How well do first-principles methods describe Na2C2O4N8·3H2O (C2)?

### Volume
| source | value | notes |
|---|---|---|
| r²SCAN | 10.35 Å³/atom | calculated |
| lab | 10.41 Å³/atom | 153 K, diffraction |